According to r2SCAN+D3(BJ), the (111) surface of Au (Fm-3m) (7.1 Å film) (remark: doubtful: it includes the strain energy of another functional's geometry) has a surface energy of 1.2 J/m². Experimentally, Au (fcc, Fm-3m) has a mean surface energy of 1.4 J/m². At the r2SCAN meta-GGA level, the (110) face of β-HgS (F-43m) (4.2 Å film) shows a surface energy of 0.2 J/m². According to DFT-LDA, the (10-10) surface of C14 Laves phase TiFe2 (P63/mmc) (4.0 Å film) has a surface energy of 3.3 J/m². At the DFT (PBE) level, the (001) surface of Cu2Al3 (Immm) (20.8 Å film) (remark: doubtful: it includes the strain energy of another functional's geometry) shows a surface energy of 0.8 J/m². At the r2SCAN meta-GGA level, the (11-20) face of Ge3SSeTe (P3m1) (9.9 Å film) (remark: doubtful: it includes the strain energy of another functional's geometry) shows a surface energy of 0.2 J/m². According to MEAM (force field), the (110) face of MoPt2-type VNi2 (8.1 Å film) has a surface energy of 2.0 J/m². At the DFT (PBEsol) level, the (11-20) face of GePbCSn (R3m) (8.1 Å film) shows a surface energy of 0.7 J/m². According to r2SCAN+D3(BJ), the (11-20) surface of wurtzite AlP (P63mc) (7.7 Å film) (remark: doubtful: it includes the strain energy of another functional's geometry) has a surface energy of 1.1 J/m². At the EAM (force field) level, the (001) surface of NiAl (P213) (11.6 Å film) shows a surface energy of 1.8 J/m². At the DFT (PBEsol) level, the (100) surface of RuO2 (P42/mnm) (6.7 Å film) shows a surface energy of 1.7 J/m². According to PW91, the (110) surface of Fe (Fm-3m) (3.6 Å film) (remark: doubtful) has a surface energy of 3.4 J/m². In the lab, Fe (δ, Im-3m) shows a mean surface energy of 2.08 J/m² (solid at melting point). According to DFT (PBE), the (010) face of NbMo (Cmmm) (18.2 Å film) (remark: doubtful: it includes the strain energy of another functional's geometry) has a surface energy of 2.4 J/m². According to MACE-MPA-0 (machine-learned potential), the (0001) face of β-Si3N4 (7.3 Å film) has a surface energy of 2.7 J/m². When Si3N4 (phase not stated) is measured, the mean surface energy is 1.8 J/m² (powder, clean, not oxidised). At the r2SCAN meta-GGA level, the (010) surface of TiIrSi2 (Pmc21) (4.7 Å film) (remark: doubtful: it includes the strain energy of another functional's geometry) shows a surface energy of 1.5 J/m². At the PBE+D3 level, the (11-20) face of GaAlPSb (R3m) (6.2 Å film) (remark: doubtful: it includes the strain energy of another functional's geometry) shows a surface energy of 0.7 J/m². According to SevenNet-l3i5 (machine-learned potential), the (010) face of β-WP2 (5.6 Å film) has a surface energy of 0.6 J/m². According to vdW-DF2, the (10-10) face of HfN (P6_3/mmc) (8.2 Å film) (remark: doubtful: it includes the strain energy of another functional's geometry) has a surface energy of 1.7 J/m². At the DFT (PBEsol) level, the (10-10) surface of NiFe (R-3m) (4.3 Å film) shows a surface energy of 2.6 J/m². At the DFT (PBE) level, the (11-20) face of YSc (P-6m2) (6.9 Å film) (remark: doubtful: it includes the strain energy of another functional's geometry) shows a surface energy of 1.2 J/m². According to DFT (PBE), the (10-10) face of V3CN2 (P-3m1) (10.1 Å film) has a surface energy of 2.1 J/m². At the PBE+D3(BJ) level, the (11-20) face of CSi3 (P3m1) (5.1 Å film) (remark: doubtful: it includes the strain energy of another functional's geometry) shows a surface energy of 1.2 J/m². According to DFT (PBEsol), the (100) face of TiVO4 (I-4m2) (7.5 Å film) (remark: doubtful: it includes the strain energy of another functional's geometry) has a surface energy of 0.6 J/m². According to BLYP, the (11-20) face of WMoC2 (P-6m2) (5.8 Å film) (remark: doubtful: it includes the strain energy of another functional's geometry) has a surface energy of 3.0 J/m². According to EAM (force field), the (100) face of CuAl6 (C2/m) (8.9 Å film) has a surface energy of 1.1 J/m². At the DFT (PBE) level, the (11-20) face of PbGe3 (P3m1) (10.5 Å film) (remark: doubtful: it includes the strain energy of another functional's geometry) shows a surface energy of 0.5 J/m². According to DFT (PBEsol), the (100) surface of FePtPd2Ni2 (C2) (8.7 Å film) has a surface energy of 1.8 J/m². According to r2SCAN+D3(BJ), the (010) face of Al3NPSb (Cm) (5.4 Å film) (remark: doubtful: it includes the strain energy of another functional's geometry) has a surface energy of 0.9 J/m². At the MACE-MPA-0 (machine-learned potential) level, the (100) surface of W2MoSi6 (C2/m) (11.8 Å film) shows a surface energy of 2.3 J/m². According to MEAM (force field), the (001) face of Pt (4.0 Å film) has a surface energy of 2.3 J/m². In the lab, Pt (Fm-3m) shows a mean surface energy of 2.49 J/m² (by extrapolating the liquid's surface tension to 0 K). According to DFT (PBE), the (110) face of Pb7S6Se (C2/m) (8.3 Å film) has a surface energy of 0.3 J/m². At the r2SCAN meta-GGA level, the (010) surface of PbZnO2 (P21/m) (9.2 Å film) (remark: doubtful: the cells may differ in a second way, such as a distortion that only some of them made, so their differences needn't come from the stated change) shows a surface energy of 0.4 J/m². According to DFT (PBEsol), the (010) surface of CdP4 (P21/c) (5.1 Å film) (remark: doubtful: the cells may differ in a second way, such as a distortion that only some of them made, so their differences needn't come from the stated change) has a surface energy of 0.9 J/m².